crystal  symmetry  system  functional  remark  result  expt.
CoZnO2  P1, no. 1  -  HSE  -  maximum spin magnetic moment on a single atom 2.489 μ_B  -
VMoO5  P4/n, no. 85  -  rSCAN  -  maximum spin magnetic moment on a single atom 0.962 μ_B  ordered moment = 0.41 μB (for V, 2 K, neutron powder diffraction)
Ba2TiRuO6  P4/mmm  +0.5% biaxial strain in the (100) plane  GGA-PBE  doubtful  maximum spin magnetic moment on a single atom 0.474 μ_B  -
MnLi  Pm-3m, no. 221  -  PW91  -  maximum spin magnetic moment on a single atom 4.094 μ_B  -
KMgNiO6I  P312  +3.6% biaxial strain in the (0001) plane, other dimensions held  PBEsol+U  -  maximum spin magnetic moment on a single atom 1.721 μ_B  -
NiMn  P4/mmm, no. 123  -  r2SCAN+rVV10  -  maximum spin magnetic moment on a single atom 3.576 μ_B  -
Na3Li2NiO4  Pmn21  -  r²SCAN  -  maximum spin magnetic moment on a single atom 1.870 μ_B  -
MnTiO3-II  -  at 2 GPa  TPSS  -  maximum spin magnetic moment on a single atom 3.992 μ_B  MnTiO3 (R3c) at ambient pressure: ordered moment = 3.9 μB (for Mn, at 2 K, by neutron diffraction)
Be3VO4  Pm-3m, no. 221  -  r²SCAN  -  maximum spin magnetic moment on a single atom 1.954 μ_B  -
rutile-type MnF2  -  -  mBJ  not the ground state  maximum spin magnetic moment on a single atom 4.724 μ_B  ordered moment = 5 μB (rutile, for Mn)
Sr2TaVO7  Cmcm, no. 63  -  PBE+U  -  maximum spin magnetic moment on a single atom 0.000 μ_B  -
Sb2FeAlO6  C2/m, no. 12  -  LAK  doubtful  maximum spin magnetic moment on a single atom 2.383 μ_B  -
K6Ni2O5  C2/m, no. 12  -  PBE+U  -  maximum spin magnetic moment on a single atom 1.600 μ_B  -
alpha-Mn2O3  Ia-3, no. 206  +1.5% uniaxial strain along [001], other dimensions held  GGA-PBEsol  -  maximum spin magnetic moment on a single atom 3.292 μ_B; total energy per atom referenced to zero strain 2.031 meV atom⁻¹; uniaxial stress (+ tensile, − compressive) 4.208 GPa  unstrained Mn2O3 (Pbca): ordered moment = 4.2 μB (for Mn, 2 K, neutron powder diffraction)
cubic perovskite RbMnF3  -  -  PBE+U  -  maximum spin magnetic moment on a single atom 4.689 μ_B  -
MgAg2VF7  Imma, no. 74  -  PBE+U  -  maximum spin magnetic moment on a single atom 1.900 μ_B  -
K3Na3MnO4  P63mc, no. 186  -  PBE+U  -  maximum spin magnetic moment on a single atom 4.490 μ_B  -
BaMn2As2O10  Fddd  -  PBE+U  -  maximum spin magnetic moment on a single atom 3.690 μ_B  -
FeCr2BiO8  P-3m1, no. 164  -  r²SCAN  -  maximum spin magnetic moment on a single atom 3.710 μ_B  -
CoCuMo2  P4/mmm  on the lattice of CoCuAl2  GGA-PBEsol  doubtful  maximum spin magnetic moment on a single atom 0.947 μ_B; unscreened plasma energy averaged over polarisation directions 5.893 eV; basal-plane Drude plasma energy ħω_p 6.363 eV  -
Mn2SiO4  Fd-3m, no. 227  -  AM05  not the ground state  maximum spin magnetic moment on a single atom 4.434 μ_B  Mn2SiO4 (orthorhombic, Pnma): ordered moment = 5 μB (for Mn, 4.2 K)
La3CrPbO8  Cmcm, no. 63  -  r²SCAN  -  maximum spin magnetic moment on a single atom 0.970 μ_B  -
MnZnTe3O8  C2, no. 5  -  r²SCAN  -  maximum spin magnetic moment on a single atom 4.530 μ_B  -
SrCrGeO5  C2/c, no. 15  -  r²SCAN  -  maximum spin magnetic moment on a single atom 2.210 μ_B  -